First-principles data

Within PET-OMAD-S (machine-learned potential), SnSbCl (space group P3m1, #156) (remark: doubtful: it relaxed to a cell whose proportions differ from the given one's by over 8%) is found to have a formation energy of -0.18 eV per atom.

Within PBE+D3(BJ), zinc-blende CdTe (space group F-43m) is found to have a computed VBM–CBM gap of 0.75 eV. Experiment gives it a band gap of 1.45 eV (298 K).

Within Stillinger-Weber (force field), Zn5Se4Te (space group I-4m2, #119) (under +1.5% shear between [110] and [001]) is found to have a ΔE vs. the undeformed cell of 0.540 meV atom⁻¹ and a tangential stress of 0.464 GPa.

SiSn (space group C2/c, #15) was studied in PET-OMAD-S (machine-learned potential), where its atomic volume equals 24.2 Å³ per atom.

Ba2ZrTiO6 (space group P4mm, #99) was studied in r²SCAN (remark: doubtful), where its formation energy equals -3.49 eV per atom.

Within MS2, BaCaTi2O6 (space group I-42m, #121) (at the lattice parameters of SrCaTi2O6) (remark: doubtful) is found to have a reciprocal of the direction-averaged inverse hole effective mass of 1.164 m_e.

Within revPBE, Li2TeO4 (space group Cmcm, #63) is found to have a computed lowest direct band-gap energy E_dir of 2.210 eV.

Within GGA-PBE, Ru3CoSi6 (space group P-4c2, #116) is found to have a formation energy of -0.48 eV per atom.

Sr2ZrSnO6 (space group P4/mmm, #123) was studied in vdW-DF-C09 (remark: doubtful: it includes the strain energy of another functional's geometry), where its formation energy equals -3.01 eV per atom.

β-GaSe (space group P63/mmc, #194) was studied in PBE+D3(BJ), where its lowest q = 0 optical phonon frequency ν_opt (minus sign if imaginary) equals 20.61 cm-1.

HfB2 (space group P6/mmm, #191) (under an applied pressure of 16 GPa) was studied in GGA-PBEsol, where its atomic volume equals 9.2 Å³ per atom. When HfB2 (P6/mmm) at ambient pressure is measured, the volume is 9.90 Å³/atom (diffraction).

Within LAK, Cu3TeS3Cl (space group R3m, #160) ((10-10)-plane biaxial strain: -1.6%) (remark: doubtful) is found to have a reciprocal of the direction-averaged inverse hole effective mass of 0.872 m_e.

TiCuAl2 (space group Imm2, #44) (+4.5% strain applied along the [010] axis) was studied in SevenNet-0 (machine-learned potential), where its atomic volume equals 15.1 Å³ per atom.

TiMo2NbS8 (space group P3m1, #156) ((0001)-plane biaxial strain: +1%) was studied in PBE+D3(BJ), where its strain perpendicular to the (0001) plane equals -0.332 %.

Within GGA-PBEsol, Li2AuTl (space group F-43m) is found to have a density ρ of 9.893 g/cm³, a mean nearest-neighbour distance of 2.829 angstrom, a lattice parameter a of 6.533 angstrom and a Tl-site bond length averaged over the 8 nearest neighbours of 2.829 angstrom. Measurements on it find a = 6.549 Å (diffraction).

rocksalt PbTe (+1.2% strain applied along the [001] axis) was studied in GGA-PBEsol, where its lowest q = 0 optical phonon frequency ν_opt (minus sign if imaginary) equals 27.10 cm-1.

Within revPBE, MnCd3O4 (space group P4/mmm, #123) is found to have an electronic DOS in a window of about ±0.4 eV centered on the Fermi energy of 0.059 states/eV per atom and a maximum atom-resolved spin moment of 4.574 μ_B.

Within GGA-PBE, Sn3CO8 (space group C2, #5) is found to have a reciprocal of the direction-averaged inverse hole effective mass of 3.106 m_e.

Within PBE+D3(BJ), TaMoSe4 (space group Cm, #8) ((100)-plane biaxial strain: +2%) is found to have a lattice parameter a of 12.46 angstrom, a b-axis lattice constant of 3.426 angstrom, a unit cell dimension c of 5.947 angstrom, a density ρ of 7.859 g/cm³, a mean nearest-neighbour distance of 2.564 angstrom and a shortest bond length from Se to its first coordination sphere of 2.557 angstrom.

Pb2ZrGeN4 (space group Cm, #8) ((100)-plane biaxial strain: -3%) was studied in GGA-PBE, where its computed lowest direct band-gap energy E_dir equals 2.078 eV.

Fe3Al (space group Fm-3m, #225) was studied in RPBE, where its electronic DOS in a window of about ±0.2 eV centered on the Fermi energy equals 1.006 states/eV per atom, its mean magnitude of the group velocity on the Fermi surface equals 2.555 10⁵ m/s, its spin polarisation near the Fermi level equals -49.22 % and its maximum atom-resolved spin moment equals 2.430 μ_B. Experimentally, Fe3Al (Fm-3m) has an ordered moment of 2.18 μB (DO3, for Fe, 300 K, Fe_II site, spin moment, corrected to perfect atomic order).

An atomically thin sheet of GeSb2S4 was studied in GGA-PBEsol (remark: doubtful), where its electron affinity χ equals 6.14 eV.

Fe2PdPt (space group P3m1, #156) (at the lattice parameters of Fe2PdNi) was studied in GGA-PBEsol, where its electronic DOS in a window of about ±0.2 eV centered on the Fermi energy equals 1.073 states/eV per atom, its mean magnitude of the group velocity on the Fermi surface equals 2.887 10⁵ m/s, its spin polarisation near the Fermi level equals -52.04 % and its maximum atom-resolved spin moment equals 2.644 μ_B.

Within PBE+D3(BJ), GaS (space group P63/mmc, #194) (relaxed from the NiAs structure type) is found to have a density ρ of 4.737 g/cm³, a mean nearest-neighbour distance of 2.619 angstrom, a lattice parameter a of 3.573 angstrom, a unit cell dimension c of 6.455 angstrom and a min. NN distance for Ga of 2.619 angstrom. In experiments on GaS (hexagonal (lamellar), P63/mmc), the density is 3.86 g/cm³.

Within DFT-LDA, VZn2Al (space group P4/mmm, #123) ((100)-plane biaxial strain: -3%) (remark: without LO-TO splitting) is found to have a highest Γ-point phonon frequency of 376 cm-1.

CuAu-I ordered InGaAs2 (space group P-4m2) (+1.6% biaxial strain in the (001) plane, other dimensions held) was studied in r²SCAN (remark: without LO-TO splitting), where its highest Γ-point phonon frequency equals 239 cm-1.

Within GGA-PBE, TaWAl10 (space group P312, #149) is found to have a formation energy of -0.17 eV per atom.

Y2HfSiO7 (space group Cm, #8) (+1% strain applied along the [001] axis) was studied in MACE-MPA-0 (machine-learned potential), where its ΔE vs. the undeformed cell equals 0.370 meV atom⁻¹ and its uniaxial stress (tension positive) equals 0.807 GPa.

Within PET-OMat-S (machine-learned potential), HgMn3S2Te2 (space group P3m1, #156) is found to have an incompressibility of 41 GPa.

SnSi2O6 (space group C2) was studied in GGA-PBEsol, where its atomic volume equals 14.2 Å³ per atom.

W6Mo (space group Fmmm) (+0.75% uniaxial strain along [010]) was studied in GGA-PBEsol, where its d_max from W to its first coordination shell equals 2.738 angstrom and its average strain perpendicular to the loading direction equals -0.206 %.

GaAl2As2Sb (space group P3m1, #156) was studied in HSEsol, where its computed VBM–CBM gap equals 0.58 eV.